Simulation summary

cubic Mn2Al3 (#213) / r2SCAN meta-GGA / ΔVZP/V_static: 0.93 % of volume / 300 K volume: 14.23 Å³/atom / crystal density (300 K): 4.45 g/cm^3 / static bulk modulus: 84 GPa / inverse compressibility at 0 K: 81 GPa / inverse compressibility at 300 K: 78 GPa
D03 Fe3Co (#225) / r2SCAN meta-GGA / ΔVZP/V_static: 0.56 % of volume / 300 K volume: 11.56 Å³/atom / crystal density (300 K): 8.13 g/cm^3 / static bulk modulus: 195 GPa / inverse compressibility at 0 K: 191 GPa / inverse compressibility at 300 K: 186 GPa
TiGe2 (P6222) / r2SCAN meta-GGA / ΔVZP/V_static: 0.53 % of volume / 300 K volume: 15.99 Å³/atom / crystal density (300 K): 6.68 g/cm^3 / static bulk modulus: 124 GPa / inverse compressibility at 0 K: 121 GPa / inverse compressibility at 300 K: 118 GPa; vs experiment: TiGe2 (Fddd): volume = 15.97 Å³/atom (diffraction); TiGe2 (TiSi2 type, Fddd): density = 6.69 g/cm³ (X-ray)
cubic ordered Zr0.25Ti0.75N (#221) / r2SCAN meta-GGA / ΔVZP/V_static: 0.71 % of volume / 300 K volume: 10.36 Å³/atom / crystal density (300 K): 5.83 g/cm^3 / static bulk modulus: 279 GPa / inverse compressibility at 0 K: 272 GPa / inverse compressibility at 300 K: 268 GPa
cubic NiCu3 (#221) / r2SCAN meta-GGA / ΔVZP/V_static: 0.58 % of volume / 300 K volume: 11.28 Å³/atom / crystal density (300 K): 9.17 g/cm^3 / static bulk modulus: 179 GPa / inverse compressibility at 0 K: 174 GPa / inverse compressibility at 300 K: 168 GPa
L12 ScAl3 / r2SCAN meta-GGA / ΔVZP/V_static: 0.73 % of volume / 300 K volume: 17.29 Å³/atom / crystal density (300 K): 3.02 g/cm^3 / static bulk modulus: 94 GPa / inverse compressibility at 0 K: 92 GPa / inverse compressibility at 300 K: 89 GPa; vs experiment: density = 3.032 g/cm³ (X-ray density), bulk modulus = 91.5 GPa (L12 ordered cubic, 298 K)
antiperovskite Ti3InC (Pm-3m) / r2SCAN meta-GGA / ΔVZP/V_static: 0.53 % of volume / 300 K volume: 15.29 Å³/atom / crystal density (300 K): 5.87 g/cm^3 / static bulk modulus: 156 GPa / inverse compressibility at 0 K: 153 GPa / inverse compressibility at 300 K: 151 GPa
trigonal V2C (#164) / r2SCAN meta-GGA / ΔVZP/V_static: 0.59 % of volume / 300 K volume: 10.85 Å³/atom / crystal density (300 K): 5.81 g/cm^3 / static bulk modulus: 236 GPa / inverse compressibility at 0 K: 231 GPa / inverse compressibility at 300 K: 229 GPa; vs experiment: density = 5.75 g/cm³ (Mo2C type, x-ray); V2C (Pbcn): volume = 10.99 Å³/atom (diffraction)
hexagonal MnRhAs (#189) / r2SCAN meta-GGA / ΔVZP/V_static: 0.47 % of volume / 300 K volume: 15.21 Å³/atom / crystal density (300 K): 8.47 g/cm^3 / static bulk modulus: 145 GPa / inverse compressibility at 0 K: 142 GPa / inverse compressibility at 300 K: 137 GPa; vs experiment: volume = 15.02 Å³/atom (diffraction), bulk modulus = 117.2 GPa (high-pressure X-ray diffraction)
cubic Fe2VSn (#225) / r2SCAN meta-GGA / ΔVZP/V_static: 0.53 % of volume / 300 K volume: 13.93 Å³/atom / crystal density (300 K): 8.38 g/cm^3 / static bulk modulus: 148 GPa / inverse compressibility at 0 K: 145 GPa / inverse compressibility at 300 K: 140 GPa; vs experiment: volume = 13.23 Å³/atom (diffraction)
WCoP2 (P63/mmc) / r2SCAN meta-GGA / ΔVZP/V_static: 0.45 % of volume / 300 K volume: 13.17 Å³/atom / crystal density (300 K): 9.60 g/cm^3 / static bulk modulus: 227 GPa / inverse compressibility at 0 K: 223 GPa / inverse compressibility at 300 K: 220 GPa
tetragonal ordered Sn0.25Ge0.75 (#115) / r2SCAN meta-GGA / ΔVZP/V_static: 0.36 % of volume / 300 K volume: 25.97 Å³/atom / crystal density (300 K): 5.38 g/cm^3 / static bulk modulus: 61 GPa / inverse compressibility at 0 K: 60 GPa / inverse compressibility at 300 K: 59 GPa
CsCl-type NiAl / r2SCAN meta-GGA / ΔVZP/V_static: 0.64 % of volume / 300 K volume: 11.89 Å³/atom / crystal density (300 K): 5.98 g/cm^3 / static bulk modulus: 176 GPa / inverse compressibility at 0 K: 172 GPa / inverse compressibility at 300 K: 168 GPa; vs experiment: volume = 11.96 Å³/atom (diffraction), density = 6.05 g/cm³, bulk modulus = 158 GPa
tetragonal YMn2Ge2 (#139) / r2SCAN meta-GGA / ΔVZP/V_static: 0.51 % of volume / 300 K volume: 18.35 Å³/atom / crystal density (300 K): 6.23 g/cm^3 / static bulk modulus: 84 GPa / inverse compressibility at 0 K: 83 GPa / inverse compressibility at 300 K: 80 GPa; vs experiment: density = 6.63 g/cm³ (ThCr2Si2 type, powder, 293 K, from lattice constants, neutron diffraction)